Simulation summary

formula & space group & case & theory & V/N [A^3/atom] & experiment \\
\hline
Hf2Al & I4/mcm & - & r2SCAN+rVV10 & 20 & - \\
ThBiPo & P4/nmm & - & r2SCAN+rVV10 & 33 & - \\
ZnCo(PO4)(OH) & P-1 & - & r2SCAN+U & 12 & - \\
LaCuSnH & P-3m1 & - & r2SCAN & 19 & - \\
Ba2AgF6 & I4/mmm & - & r2SCAN+rVV10 & 16 & - \\
SrRhAs & P2_13 & - & r2SCAN+rVV10 & 23 & - \\
LiHgTa2O6 & R-3 & - & r2SCAN+rVV10 & 15 & - \\
CaGaC3 & P6/mmm & - & r2SCAN & 14 & - \\
LaOs3Al2 & P6/mmm & - & r2SCAN & 18 & - \\
SrZrN2 & P63mc & no spin & r2SCAN+rVV10 & 15 & - \\
(NO)(BF4) & Cm & - & optB86b-vdW & 13 & - \\
Rb2Au2Cd & C2/c & - & r2SCAN & 32 & - \\
ZnV2O6 & Amm2 & - & r2SCAN & 11 & ZnV2O6 (C2): volume 11.07 Å³/atom (diffraction) \\
VRhGe & Pnma & - & r2SCAN & 15 & - \\
SnS2 & P-31c & - & r2SCAN+rVV10 & 24 & - \\
Rb2AgScCl6 & Fm-3m & - & r2SCAN+rVV10 & 27 & - \\
SnGeSe2 & R-3m & - & r2SCAN+rVV10 & 24 & - \\
Ti3In5 & Cmmm & - & r2SCAN & 20 & - \\
Sr3Y3Cu4Si2 & P3m1 & - & r2SCAN & 27 & - \\
α-TiNBr & Pmmn & - & rev-vdW-DF2 & 18 & volume 18.26 Å³/atom (diffraction) \\
K3Pt2Tl3 & P-62m & - & r2SCAN+rVV10 & 31 & - \\
Hf2TiN & Amm2 & - & r2SCAN & 16 & - \\
Cs2CrCl6 & Fm-3m & - & r2SCAN+rVV10 & 29 & - \\
In3AlAsP3 & Pmm2 & - & HSE06 & 25 & - \\